DFT results

According to r2SCAN, Ag1 Bi2 I8 Li1 (space group C2/m) has a mean Ag–neighbor distance (6 nearest neighbors) of 3.089 Å and a mean Li–neighbor distance (6 nearest neighbors) of 3.039 Å.
At the PBEsol level, Bi substituting for Mg in MgCu3S2Se2 (space group P3m1) (1 in 4) shows a substitution energy of 2.16 eV.
According to r2SCAN, the (001) surface of MnNbSi2 (space group P21) (14.3 Å film) has a D(E) averaged from about 0.2 eV below to about 0.2 eV above EF of 0.507 states/eV per atom, a spin polarisation near the Fermi level of 1.59 % and a highest spin magnetic moment among all atomic sites of 2.320 Bohr magnetons.
According to PBE+D3(BJ), Hf1 S1 Se1 (space group Cm) has a mean atomic volume of 23.0 A^3/atom.
At the PBE level, β-NiAl shows an a-axis length of 2.893 Å. In experiments on it, a = 2.88 Å (CsCl type, 298 K).
At the PBE level, C15 ZrFe₂ shows an a-axis length of 7.025 Å. Measurements on it find a = 7.075 Å (polycrystal, powder XRD).
At the rev-vdW-DF2 level, an isolated sheet of ordered InTe₀.₅Se₀.₅ (space group Cm) (1L) shows an IP of 5.85 eV.
According to PBE, a (111) slab of Sn1 Ti3 (space group Pm3̄m) (d_slab = 9.6 Å) has a WF of 4.31 eV.
At the PBE level, ordered Si₀.₅Ge₀.₅ (space group P2₁/m) (-1.2% biaxial strain in the (001) plane ({110} of the parent cubic lattice)) shows an a-axis length of 5.532 Å, a lattice constant b of 3.925 Å and a c-axis length of 7.984 Å.
At the PBEsol level, Na9 P1 Sb2 (space group Immm) shows a crystal density of 2.753 g/cc, a nearest-neighbor distance averaged over all atoms of 3.028 Å, an a-axis length of 5.147 Å, a lattice constant b of 7.266 Å, a c-axis length of 15.53 Å and a mean P–neighbor distance (8 nearest neighbors) of 2.970 Å.
According to PBE, a (100) slab of Ge2 Ni1 Ru1 (space group Pmn2₁) (d_slab = 7.9 Å) has a WF of 4.56 eV.
At the PBEsol level, a (010) slab of ordered CoSi₀.₂₅Ge₀.₇₅ (space group Cm) (d_slab = 5.5 Å) shows a nearest-neighbor distance averaged over all atoms of 2.286 Å, a height difference between the highest and lowest nuclei in the film of 4.293 Å and a shortest interatomic contact of 2.193 Å.
According to r2SCAN, neutral antisite cadmium on the arsenic sublattice (4-fold site) in ordered Ba₀.₅Sr₀.₅Cd₂As₂ (space group P3̄m1) (30 atoms per supercell) has a mean radial shift ⟨Δr⟩ of the defect's first neighbours (negative if inward) of 0.045 Å and a maximum host-atom displacement Δr_max of 0.095 Å.
According to LDA, neutral carbon at an interstitial site in fcc Ni (27 atoms per supercell) has a maximum host-atom displacement Δr_max of 0.086 Å.
At the HSEsol level, a (110) slab of H4 K4 Ni1 Pt1 (space group P4/mmm) (d_slab = 8.5 Å) shows an IP of 2.95 eV.
At the r2SCAN level, a (010) slab of N3 Ti2 Zr1 (space group Immm) (d_slab = 8.8 Å) shows a D(E) averaged from about 0.2 eV below to about 0.2 eV above EF of 0.459 states/eV per atom.
According to PBE, B3 AlAs has an εs of 11.6. Experimentally, AlAs (F-43m) has a static permittivity of 10 (zincblende, low frequency).
According to PBE, nitrogen-site oxygen in ordered W₀.₅Mo₀.₅N (space group P6₃/mmc) (25% O substitution) has a D(E) averaged from about 0.4 eV below to about 0.4 eV above EF of 0.457 states/eV per atom.
According to PBE+D3(BJ), an isolated sheet of gamma-InSe (space group R3m) (1L) has a cleavage energy of 0.31 J/m^2.
At the r2SCAN level, V substituting for Ti in TiSnSe4 (space group P3m1) (1 in 4) (remark: doubtful: the moment doesn't fit the electron count, so bands are partly filled on this k-mesh) shows a net μ_spin per cell of 1.165 Bohr magnetons and a highest spin magnetic moment among all atomic sites of 1.541 Bohr magnetons.
According to revPBE+D3(BJ), a neutral Sn-on-Pb antisite in PbSnO3 (space group R3c) (30-atom cell, from the pure elements) (remark: doubtful: it includes the strain energy of another functional's geometry) has a defect formation energy of 0.28 eV.
At the PBE level, aluminum-site gallium in rocksalt AlN (1-in-27 replacement) shows a substitution energy of 2.77 eV.
At the PBEsol level, a (101) slab of D0c Pt₃Al (d_slab = 4.5 Å) shows an E_surf of 1.96 J/m^2.
At the PET-OMAD-S (machine-learned potential) level, Al1 S1 Se1 Tl1 (space group R3m) shows a formation energy of -0.75 eV atom⁻¹.